DFT results

TiIrO4 (Cmmm) / GGA-PBEsol / B_0: 261 GPa
HNaO₅Sn₂ (Cm) / SevenNet-0 (machine-learned potential) / B_0: 53 GPa
B₂NP (P-6m2) / DFT-LDA / B_0: 95 GPa
TiVO4 (Pc) / PET-OMat-S (machine-learned potential) / B_0: 178 GPa
Cu2CoSnTe4 (C2) / PET-OMat-S (machine-learned potential) / B_0: 42 GPa
NbN (Fm-3m) / RPBE / B_0: 295 GPa [experiment: bulk modulus = 348 GPa]
B1 indium(III) nitride / r2SCAN meta-GGA / B_0: 186 GPa [experiment: bulk modulus = 170 GPa (rocksalt)]
NiSi₄Ti (R-3m) / GGA-PBEsol / B_0: 142 GPa
Al₂RhRu (P4/mmm) / GGA-PBEsol / B_0: 217 GPa
1T-tin(IV) selenide / PBE+D3(BJ) / B_0: 35 GPa
Ag₃NbS₄ (P-43m) / PET-MAD-S 1.6 (machine-learned potential) / B_0: 22 GPa
ordered Sn₀.₁₂₅Si₀.₈₇₅C (Pm) / GGA-PBEsol / B_0: 208 GPa
CdSb₂Sn (R3m) / GGA-PBE / B_0: 35 GPa
bcc tungsten / GFN1-xTB (tight binding) / B_0: 283 GPa [experiment: bulk modulus = 311 GPa (bcc)]
AsCu₂Fe₂Sb (P4mm) / PET-OMat-S (machine-learned potential) / B_0: 93 GPa
lutetium tantalate (I4₁/amd) / GGA-PBEsol / B_0: 150 GPa
Cd₂HgMgS₄ (P3m1) / PET-OMat-S (machine-learned potential) / B_0: 53 GPa
ordered AlP₀.₄As₀.₆ (R3m) / GGA-PBE / B_0: 73 GPa
HgZnS2 (P3m1) / Stillinger-Weber (force field) / B_0: 86 GPa
ordered Sc₀.₈In₀.₂N (R-3m) / GGA-PBEsol / B_0: 207 GPa
Li2Pt (P6/mmm) / r2SCAN meta-GGA / B_0: 69 GPa
Hf2VNiSi4 (Pm) / PET-OMat-S (machine-learned potential) / B_0: 128 GPa
HgFeAl4Se8 (F-43m) / MACE-MPA-0 (machine-learned potential) / B_0: 64 GPa
Ga₂InO₆Y (P-3m1) / GGA-PBEsol / B_0: 180 GPa
fcc palladium / r2SCAN meta-GGA / B_0: 186 GPa [experiment: bulk modulus = 195.4 GPa (0 K, low-temperature limit)]
hcp hafnium (P6₃/mmc) / GGA-PBE / B_0: 109 GPa [experiment: bulk modulus = 109 GPa (hcp, polycrystal, 298 K)]
cubic SrZrO3 (Pm-3m) / SevenNet-0 (machine-learned potential) / B_0: 158 GPa [experiment: SrZrO3 (Pnma): bulk modulus = 157 GPa (powder, quoted from McKnight et al. and Knight and Bull)]
Pt (Fm-3m) / r2SCAN meta-GGA / B_0: 272 GPa [experiment: bulk modulus = 273 GPa (300 K, isothermal, fitted with high-temperature data, X-ray diffraction compression)]
GaNbS₄ (P2/m) / PET-OMAD-S+D3(BJ) (machine-learned potential) / B_0: 51 GPa
Ti2NbVO8 (Immm) / PET-OMat-S (machine-learned potential) / B_0: 199 GPa
PbSe₃Sn (R3m) / DFT-LDA / B_0: 44 GPa
BaCaO₆Sn₂ (Fm-3m) / rigid-ion Morse (force field) / B_0: 156 GPa